We ran vdW-DF-cx on Ta₂W₃ (R3̄m) and found that its volume is 16.5 Å³/atom.

We ran PBEsol+DMFT on Co₃Fe₃Hf₄Mn₂ (C2/m) and found that its largest lasting moment of a d shell in the paramagnet is 1.261 μB, its largest instantaneous moment of a d shell is 2.340 μB and its mass enhancement of the quasiparticles is 1.875.

When Pt₂YZn₃ (P6/mmm) is calculated with PBEsol+SOC, the calculated band gap is 0.00 eV.

When bcc Fe (Im3̄m) is calculated with DFT (LDA), the net magnetic moment is 2.00 μB/atom. In experiments on it, the saturation moment per atom is 2.22 μB (magnetization).

When InSTe₂Y₄ (I4/mmm) is calculated with PET-OMat-S (machine-learned potential), the lowest optical phonon at the zone centre (negative if imaginary) is 46.68 cm⁻¹.

When C₂N₂S (Pbca) ((100) in-plane biaxial strain of +3%) is calculated with r²SCAN+D3(BJ)-ATM, the hole mass (harmonic mean over directions) is 5.164 m_e, the energy relative to the unstrained cell is 1.862 meV/atom and the mean in-plane stress, positive in tension is 0.540 GPa.

When PuAl2 (Fd-3m) is calculated with HISS (remark: not the ground state), the volume is 20.0 Å³/atom.

When Hf₃N₂Ta₂Zr₃ (Fmmm) (cell parameters taken from Zr₃Ti₃Ta₂N₂) is calculated with DFT-HSE06, the density of states within about 0.2 eV of the Fermi level is 0.463 states/eV per atom.